DFT results

## LuNiP (space group F-43m)
hybrid DFT (HSE06) results
computed least direct gap: 1.58 eV

## LiCdF3 (space group Pnma)
hybrid DFT (HSE06) results
computed least direct gap: 5.48 eV

## Cs2GaH3 (space group Cmcm)
HSEsol results
computed least direct gap: 1.51 eV
density: 3.73 g/cm³
energy above competing phases: 28 meV/atom

## RbNa3PbO3 (space group P21)
hybrid DFT (HSE06) results
computed least direct gap: 3.24 eV

## Lu2Te3 (space group Fddd)
hybrid DFT (HSE06) results
computed least direct gap: 1.24 eV

## potassium hexafluoroarsenate(V) (space group P-31c)
hybrid DFT (HSE06) results
computed least direct gap: 8.48 eV
density: 2.56 g/cm³

## spinel cadmium aluminum oxide
hybrid DFT (HSE06) results
computed least direct gap: 4.48 eV

## CsNbCl6 (space group C2/c)
HSEsol results
computed least direct gap: 3.49 eV
density: 3.10 g/cm³
energy above competing phases: -41 meV/atom

## CsCd2Br5 (space group P31m)
hybrid DFT (HSE06) results
computed least direct gap: 3.74 eV

## Mg2B6O11 (space group C2)
r2SCAN0 results
computed least direct gap: 10.07 eV
density: 3.34 g/cm³

## CsGeBr2Cl (space group Cm)
hybrid DFT (HSE06) results
computed least direct gap: 1.77 eV

## Tl2CdF4 (space group C2/m)
hybrid DFT (HSE06) results
computed least direct gap: 4.41 eV

## La2TiVO6 (space group R-3)
hybrid DFT (HSE06) results
computed least direct gap: 2.01 eV
density: 6.42 g/cm³

## CaSiB2O6 (space group P1)
hybrid DFT (HSE06) results
computed least direct gap: 7.21 eV

## RbBi3O4F2 (space group Amm2)
hybrid DFT (HSE06) results
computed least direct gap: 3.94 eV

## H2POI3 (space group Cm)
hybrid DFT (HSE06) results
computed least direct gap: 2.59 eV

## ThCm2O5 (space group R-3m)
hybrid DFT (HSE06) results
computed least direct gap: 4.98 eV

## trirutile Al2TeO6
hybrid DFT (HSE06) results
computed least direct gap: 4.24 eV

## Cu2MoO4 (space group I41/amd)
DFT (r2SCAN) results
computed least direct gap: 2.54 eV

## CuSi2N3 (space group Cmc21)
hybrid DFT (HSE06) results
computed least direct gap: 3.76 eV

## Cs3Mg2F7 (space group I4/mmm)
hybrid DFT (HSE06) results
computed least direct gap: 8.73 eV

## SrBiO2I (space group C2/m)
r2SCAN+rVV10 results
computed least direct gap: 3.77 eV

## Mn2VCl6 (space group P-31m)
r2SCAN+U+rVV10 results
computed least direct gap: 2.86 eV

## LaMgPTe (space group P63mc)
hybrid DFT (HSE06) results
computed least direct gap: 1.95 eV

## Sb2O3 (space group Pccn)
hybrid DFT (HSE06) results
computed least direct gap: 3.19 eV
computed band gap with spin-orbit coupling: 3.18 eV
experimental value: optical gap = 3.3 eV (orthorhombic), band gap = 3.32 eV (powder, UV-Vis diffuse reflectance)

## Rb2PdTe2 (space group Immm)
hybrid DFT (HSE06) results
computed least direct gap: 2.02 eV

## Na2Ag2SiS4 (space group Fddd)
hybrid DFT (HSE06) results
computed least direct gap: 2.50 eV

## half-Heusler ZrRhBi
hybrid DFT (HSE06) results
computed least direct gap: 1.73 eV

## hafnium oxysulfide (space group R3m)
DFT (PBE) results
computed least direct gap: 2.29 eV

## K2BeH4 (space group P-3m1)
DFT (PBE) results
computed least direct gap: 4.15 eV

## Na3AuSe2 (space group R-3c)
hybrid DFT (HSE06) results
computed least direct gap: 3.55 eV

## NaSnN (space group P63mc)
hybrid DFT (HSE06) results
computed least direct gap: 2.10 eV